Computed values

Calculations on MnReO2Cl4 (I4/m, tetragonal) with r²SCAN+rVV10 yield a calculated band gap of 0.11 eV.

With r2SCAN meta-GGA, we obtain for NaYO2 (sodium yttrium oxide) (I4_1/amd, tetragonal) a cell volume per atom of 13.5 Å^3/atom. In the lab, NaYO2 (C2/c) shows a volume of 13.62 Å³/atom (diffraction).

With PBEsol+U+V (U and V by linear response), we obtain for LiVCl3 (P6_322, hexagonal) (element: V) a largest atomic magnetic moment from PBEsol+U+V of 2.48 Bohr magnetons.

With r2SCAN meta-GGA, we obtain for rock-salt lutetium monobismuthide an E_form of -0.91 eV per atom.

With r²SCAN+rVV10, we obtain for MgV2O3 (C2/m, monoclinic) a cell volume per atom of 9.6 Å^3/atom.

Calculations on ZrVF6 (Fm-3m, cubic) with HSE06 hybrid DFT yield a highest magnetic moment on any atom of 2.28 Bohr magnetons, a spontaneous magnetization of 0.00 T and a lowest energy among non-FM spin configurations, referenced to FM of -2 meV per magnetic atom.

With DFT (PBE), we obtain for Si2(CN2)N2 (Aea2) a cell volume per atom of 13.6 Å^3/atom.

Calculations on RbCu2Cl3 (Cmcm) with HSE06 hybrid DFT yield a calculated Eg (direct) of 3.73 eV.

With r2SCAN meta-GGA, we obtain for RbZnBi (P6_3/mmc, hexagonal) a cell volume per atom of 36.2 Å^3/atom.

With r2SCAN meta-GGA, we obtain for Ca2Ni7 (R-3m, rhombohedral) a highest magnetic moment on any atom of 0.61 Bohr magnetons, a spontaneous magnetization of 0.28 T and a magnitude of the spin polarization at the Fermi level of 56 %.

Calculations on CoMn2ReO6 (P1, triclinic) with r²SCAN+U yield a highest magnetic moment on any atom of 4.08 Bohr magnetons, a spontaneous magnetization of 0.21 T and a lowest energy among non-FM spin configurations, referenced to FM of -26 meV per magnetic atom.

With r2SCAN meta-GGA, we obtain for SrCa2Mn2O7 (I4/mmm, tetragonal) a highest magnetic moment on any atom of 2.38 Bohr magnetons, a spontaneous magnetization of 0.00 T and a lowest energy among non-FM spin configurations, referenced to FM of -85 meV per magnetic atom.

Calculations on Ba2Mn3CdAs4 (C222, orthorhombic) with r2SCAN meta-GGA yield a highest magnetic moment on any atom of 4.12 Bohr magnetons, a spontaneous magnetization of 0.24 T and a lowest energy among non-FM spin configurations, referenced to FM of -323 meV per magnetic atom.

With r2SCAN meta-GGA, we obtain for V2O3 (divanadium trioxide) (Ibca, orthorhombic) a total magnetic moment per atom of 0.80 μ_B/atom.

Calculations on EuBi3O4Cl4 (Pmm2, orthorhombic) with the free ion's multiplets yield a μ_eff (free f ion, 300 K) of 3.1 Bohr magnetons.

Calculations on Ba2CeTaO6 (C2/m, monoclinic) with HSE06 hybrid DFT yield a calculated band gap of 2.50 eV.

With r2SCAN meta-GGA, we obtain for AcPd2Al3 (Cmcm, orthorhombic) a total magnetic moment per atom of 0.00 μ_B/atom.

Calculations on Eu2NiCuAs2 (Imm2) with r2SCAN meta-GGA yield a theoretical density of 7.82 g/cc, an E_compound − E_competing phases of 22 meV per atom, an E_coh per atom of 4.06 eV per atom and a density of states at the Fermi energy of 0.88 per eV per atom.

With r²SCAN+rVV10, we obtain for Cs2RbTe2 (C2/m, monoclinic) an E_form of -1.12 eV per atom.

With r2SCAN meta-GGA, we obtain for Eu2TeF2 (I4/mmm, tetragonal) a total magnetic moment per atom of 2.80 μ_B/atom.

With r2SCAN meta-GGA, we obtain for CsAu2As (Cmcm, orthorhombic) a cell volume per atom of 33.4 Å^3/atom.

Calculations on CoMoBr3Cl2 (P-1, triclinic) with r²SCAN+rVV10 yield a highest magnetic moment on any atom of 2.40 Bohr magnetons and a spontaneous magnetization of 0.00 T.

Calculations on Fe3O4 (triiron tetraoxide) (C2/m, monoclinic) with r²SCAN+U yield a cell volume per atom of 10.8 Å^3/atom. In the lab, Fe3O4 (Fd-3m) shows a volume of 10.57 Å³/atom (diffraction).

With r2SCAN meta-GGA, we obtain for GdMgCo4 (F-43m, cubic) an E_form of -0.06 eV per atom.

With r²SCAN+rVV10, we obtain for V2OsBeP2 (P-4m2, tetragonal) a theoretical density of 8.42 g/cc, an E_coh per atom of 5.47 eV per atom and a density of states at the Fermi energy of 0.55 per eV per atom.

With r2SCAN meta-GGA, we obtain for AlGeSbO6 (P4_2nm, tetragonal) a shear modulus of 140.1 GPa and a modulus of elasticity in tension of 351 GPa.

Calculations on LuPb2 (I4/mmm, tetragonal) with r2SCAN meta-GGA yield a theoretical density of 11.68 g/cc, an E_compound − E_competing phases of 164 meV per atom, an E_coh per atom of 3.51 eV per atom and a density of states at the Fermi energy of 0.86 per eV per atom.

Calculations on ZrC6 (Im-3m, cubic) with DFT (PBE) yield a cell volume per atom of 7.3 Å^3/atom.

With r2SCAN meta-GGA, we obtain for AcAl2Ge2 (I4/mmm) a total magnetic moment per atom of 0.00 μ_B/atom.

With DFT (PBE), we obtain for GdPd2Ge2 (I4/mmm, tetragonal) a calculated band gap of 0.00 eV.

Calculations on Rb3NiO2(O2)2 (P1) with r²SCAN+U yield a theoretical density of 3.39 g/cc and an E_compound − E_competing phases of 46 meV per atom.

With r²SCAN+U, we obtain for Li3CoFeO5 (C2, monoclinic) a theoretical density of 4.33 g/cc and an E_compound − E_competing phases of 25 meV per atom.